Formula, Space group, Functional, Remark, Formation energy from the elements [eV atom⁻¹], measured
ordered Ta0.5Nb2.5Ir, I4/mmm, PET-OMat-S (machine-learned potential), -, -0.26, -
Al2LuO6Sc, R3, DFT-PBEsol, -, -3.32, -
BrCs2I3Sn, Immm, PET-OMat-S (machine-learned potential), -, -1.32, -
FNbO2, Cc, rVV10, -, -3.00, -
AsLaORu, P4/nmm, r2SCAN+rVV10, -, -2.11, -
TaPdGeSi, Pmn21, DFT-HSE06, -, -0.31, -
ordered Sc0.5Ga0.5N, R-3m, DFT-PBEsol, -, -1.11, -
PtTe2, I4/mmm, DFT-HSE06, doubtful: it includes the strain energy of another functional's geometry, 0.15, PtTe2 (P-3m1): formation enthalpy -14 kcal/mol (298 K)
Ga4Al2Sb3As3, P-4m2, WC, doubtful: it includes the strain energy of another functional's geometry, -0.21, -
Ge4Mg2S3Se3, Cm, DFT-PBEsol, -, -0.59, -
In3GaAs2Sb2, C2/m, PET-OMat-S (machine-learned potential), -, 0.02, -
HgLiMgSb, F-43m, WC, -, -0.52, -
half-Heusler VRuSb, F-43m, DFT-PBEsol, -, -0.21, -
BaMg2Sb4Sr3, Cm, DFT-HSE06, -, -1.07, -
Br2Cl4Cs2Ti, C2/m, DFT-r2SCAN, -, -2.05, -
F4NaY, P4/mmm, DFT (LDA), -, -3.94, "F4NaY (alloy, P-6): formation enthalpy -2311 kJ/mol, or -3.992 eV/atom (298 K, oxide melt solution calorimetry)"
CaF2, P42/mnm, PBEsol+D3, -, -4.19, CaF2 (Fm-3m): formation enthalpy -1228 kJ/mol (298 K)
ordered TaSi0.5Ge1.5, C2, vdW-DF3-opt2, doubtful: it includes the strain energy of another functional's geometry, -0.24, -
Nb5Zn, Cmmm, MACE-MPA-0 (machine-learned potential), -, -0.01, -
Au2YZn3, P6/mmm, r2SCAN+rVV10, -, -0.54, -
Ba2MgS2Cl2, I4/mmm, PET-OMat-S+D3(BJ) (machine-learned potential), -, -2.27, -
HfLaNaO6Sn, R3, DFT-PBEsol, -, -2.74, -
BBaS3, P1, AM05, doubtful: it includes the strain energy of another functional's geometry, -1.06, -
Mg2NiZn, Fm-3m, DFT-HSE06, -, -0.10, -